Calculations on a 2D sheet of CdI2-type FeCl₂ (3 layers) with LDA (VWN) yield a net magnetic moment μ of 1.3 μ_B/atom.
With DFT-PBEsol, we obtain for C incorporated on the N sublattice (site 4 of 8) in GeSi₂N₄ (Pm) (12.5% C) a net magnetic moment of the simulation cell (spin only) of 1 μB and a maximum site-projected spin moment of 0.368 μB.
Calculations on LaBiAl₂O₆ (P4/mmm) with TPSS (remark: doubtful: it includes the strain energy of another functional's geometry) yield an alloy formation enthalpy from the Pm3̄m parent compounds LaAlO₃ and BiAlO₃ of -2.985 meV atom⁻¹.
Calculations on ordered Mg₀.₅Zn₀.₅O (112̄0) (R3̄m) (5.9 Å film) with DFT (LDA) yield a theoretical direct gap E_g,dir of 1.111 eV. Experiment gives Mg0.5Zn0.5O (alloy, P63mc) a band gap of 4.5 eV (film).
With DFT-PBE, we obtain for TiS (112̄0) (P6̄m2) (9.8 Å film) a surface energy of 1.7 J/m².
Calculations on SnGe₂ (C2/m) with PBE+D3(BJ) yield a near-Fermi-level density of states (DOS, window half-width ≈ 0.2 eV) of 0.042 states/eV per atom.
Calculations on zinc-blende TlBi (110) (19.4 Å film) with DFT (r2SCAN) (remark: doubtful: the cells may differ in a second way, such as a distortion that only some of them made, so their differences needn't come from the stated change) yield a surface energy of 0.2 J/m².
With DFT-PBE, we obtain for La₂Al₃Ru (R3̄m) a theoretical VBM–CBM gap of 0.0 eV.
Calculations on the (100) surface of Sr2ZrTiO6 (I4/m) (11.4 Å film) with rigid-ion Morse (force field) yield a surface energy of 1.7 J/m².
With DFT-PBEsol, we obtain for the (100) surface of Fe3Co2Ni (Cmmm) (7.6 Å film) a mean nearest-neighbour distance of 2.402 Å, a slab thickness between the outermost nuclei of 5.896 Å and a shortest interatomic contact of 2.364 Å.
With r2SCAN+rVV10, we obtain for Ge₂SiC (112̄0) (P3m1) (5.3 Å film) (remark: doubtful: it includes the strain energy of another functional's geometry) a surface energy of 1.2 J/m².
With DFT-PBEsol, we obtain for a neutral missing Ge atom (site 3 of 5) in GeC (P3m1) (30-atom cell) an average outward displacement of the defect's nearest neighbors of 0.203 Å and a max. displacement of host atoms of 0.214 Å.
With WC, we obtain for InSb (Pmmn) a near-Fermi-level density of states (DOS, window half-width ≈ 0.2 eV) of 0.616 states/eV per atom and a mean Fermi speed of 8.125 10⁵ m/s.
With PBE+D3(BJ), we obtain for a 2D sheet of Cd₂AsBr (R3m) (2 layers) (remark: doubtful) a work function φ of 4.5 eV.
Calculations on VNbO₄ (Cmmm) with DFT-PBE yield a V/N of 11 A^3/atom.
Calculations on TaMoN₂ (P6̄m2) with DFT-PBEsol yield an a of 2.889 Å and a c of 5.684 Å.